{"compound": "indium aluminum selenide InAlSe2", "space_group": "Cm, monoclinic", "system": "uniaxial strain ε = +1% along [100]", "method": "PBE0@PBE", "theoretical minimum direct band gap [eV]": 2.347}
{"compound": "SrMg2 intermetallic", "space_group": "Cmcm, orthorhombic", "method": "PBE", "V/N [A^3/atom]": 32.1, "expt.": "SrMg2 (P63/mmc): volume 31.40 Å³/atom (diffraction)"}
{"compound": "SiGe3C4", "space_group": "P-43m, cubic", "system": "ε_biax = +1.5% in the (111) plane", "method": "PBEsol", "lattice parameter a [Å]": 4.551, "density ρ [g/cm³]": 5.179, "nearest-neighbor distance averaged over all atoms [Å]": 1.937, "minimum distance from C to its nearest neighbors [Å]": 1.903, "maximum first-shell C–neighbour separation r_max [Å]": 1.995, "strain perpendicular to the (111) plane [%]": -0.368}
{"compound": "face-centered cubic Mg", "method": "MACE-MPA-0 (machine-learned potential)", "V/N [A^3/atom]": 22.9, "expt.": "Mg (P63/mmc): volume 23.24 Å³/atom (diffraction)"}
{"compound": "hafnium tantalum oxide HfTa3O8", "space_group": "R-3, rhombohedral", "system": "under 1.5 GPa pressure", "method": "PBE", "N(E) within ~0.4 eV of EF [states/eV per atom]": 0.660}
{"compound": "Ti2WN3", "space_group": "I4/mmm", "method": "PBEsol", "density ρ [g/cm³]": 9.344, "nearest-neighbor distance averaged over all atoms [Å]": 2.093, "lattice parameter a [Å]": 3.001, "c-axis length [Å]": 12.70, "average of the 6 shortest interatomic distances from the W site [Å]": 2.128}
{"compound": "thallium bismuth sulfide TlBiS2", "space_group": "R-3m, rhombohedral", "method": "r2SCAN", "lattice parameter a [Å]": 4.121, "c-axis length [Å]": 22.27, "density ρ [g/cm³]": 7.261, "nearest-neighbor distance averaged over all atoms [Å]": 2.937, "expt.": "a = 4.104, c = 21.93 Å (X-ray diffraction)"}
{"compound": "Ga2AlBN4", "space_group": "P3m1", "method": "optB88-vdW", "theoretical minimum direct band gap [eV]": 2.688}